Within HSE06, Fe2 O8 Pa1 W1 (space group I-4m2) is found to have a magnitude of the largest Fe magnetic moment within atomic spheres of 3.79 μ_B and a magnitude of the largest O magnetic moment within atomic spheres of 0.14 μ_B.
Within HSE06, La2Co2O5 (space group Pnma) is found to have a magnitude of the largest Co magnetic moment within atomic spheres of 2.54 μ_B.
Within HSE06, NaYCoCl6 (space group P-31c) is found to have a magnitude of the largest Co magnetic moment within atomic spheres of 2.70 μ_B.
Within HSE06, Nb1 O12 Ti5 (space group C2/m) is found to have a magnitude of the largest Ti magnetic moment within atomic spheres of 0.20 μ_B and a magnitude of the largest Nb magnetic moment within atomic spheres of 0.10 μ_B.
Within HSE06, Co2 Pt1 Si2 (space group P4/mbm) is found to have a magnitude of the largest Co magnetic moment within atomic spheres of 0.91 μ_B and a magnitude of the largest Pt magnetic moment within atomic spheres of 0.12 μ_B.
RbCdPdF6 (space group Imma) was studied in HSE06, where its magnitude of the largest Pd magnetic moment within atomic spheres equals 0.62 μ_B.
Cr1 F6 Mg1 Tl2 (space group I4/mmm) was studied in HSE06, where its magnitude of the largest Cr magnetic moment within atomic spheres equals 3.16 μ_B.
Within HSE06, C8H12CuN6O4 (space group P-1) is found to have a magnitude of the largest Cu magnetic moment within atomic spheres of 0.71 μ_B.
Experimentally, Fe2 O3 (Pna21) has an ordered moment of 3.9 μB (nanostructure, for Fe, neutron powder diffraction at 200 K). Within HSE06, Fe2 O3 (space group Pna2_1) is found to have a magnitude of the largest Fe magnetic moment within atomic spheres of 3.95 μ_B and a magnitude of the largest O magnetic moment within atomic spheres of 0.19 μ_B.
H3 Ni1 Rb1 (space group P6_3/mmc) was studied in HSE06, where its magnitude of the largest Ni magnetic moment within atomic spheres equals 1.10 μ_B.
Within HSE06, Cs3Cr2I9 (space group R-3c) is found to have a magnitude of the largest Cr magnetic moment within atomic spheres of 3.17 μ_B.
Within HSE06, KCu2InF8 (space group I422) is found to have a magnitude of the largest Cu magnetic moment within atomic spheres of 0.81 μ_B.
Fe1 O9 Se3 (space group Cc) was studied in HSE06, where its magnitude of the largest Fe magnetic moment within atomic spheres equals 3.47 μ_B.
Cr1 Fe2 O24 P6 Ti3 (space group P1) was studied in HSE06, where its magnitude of the largest Fe magnetic moment within atomic spheres equals 3.56 μ_B, its magnitude of the largest Cr magnetic moment within atomic spheres equals 2.42 μ_B and its magnitude of the largest Ti magnetic moment within atomic spheres equals 0.67 μ_B.
Within HSE06, Cu1 Ga2 O12 Se4 (space group P2_1/c) is found to have a magnitude of the largest Cu magnetic moment within atomic spheres of 0.77 μ_B.
Cl6 Fe2 Li1 (space group C2) was studied in HSE06, where its magnitude of the largest Fe magnetic moment within atomic spheres equals 3.92 μ_B and its magnitude of the largest Cl magnetic moment within atomic spheres equals 0.16 μ_B.
Ba2 La1 O7 Ti2 (space group I4/mmm) was studied in HSE06, where its magnitude of the largest Ti magnetic moment within atomic spheres equals 0.30 μ_B.
Within HSE06, Ca4 Fe3 O24 Si8 Zn1 (space group P2) is found to have a magnitude of the largest Fe magnetic moment within atomic spheres of 3.49 μ_B.
Experiment gives NaNiF3 (Pnma) an ordered moment of 2.2 μB (perovskite, for Ni, neutron diffraction). NaNiF3 (space group Pnma) was studied in HSE06, where its magnitude of the largest Ni magnetic moment within atomic spheres equals 1.75 μ_B.
Within HSE06, Ca5 Mn8 O13 (space group R3m) is found to have a magnitude of the largest Mn magnetic moment within atomic spheres of 4.32 μ_B and a magnitude of the largest O magnetic moment within atomic spheres of 0.11 μ_B.
Within HSE06, CeCrBO5 (space group C2/c) is found to have a magnitude of the largest Cr magnetic moment within atomic spheres of 2.30 μ_B.
Bi1 Ca2 Mn1 O6 (space group Cmc2_1) was studied in HSE06, where its magnitude of the largest Mn magnetic moment within atomic spheres equals 1.59 μ_B.
S1 Sc1 Y1 (space group P3m1) was studied in HSE06, where its magnitude of the largest Sc magnetic moment within atomic spheres equals 0.28 μ_B and its magnitude of the largest Y magnetic moment within atomic spheres equals 0.19 μ_B.
Within HSE06, Cu1 S2 Zn1 (space group P-4m2) is found to have a magnitude of the largest Cu magnetic moment within atomic spheres of 0.34 μ_B and a magnitude of the largest S magnetic moment within atomic spheres of 0.18 μ_B.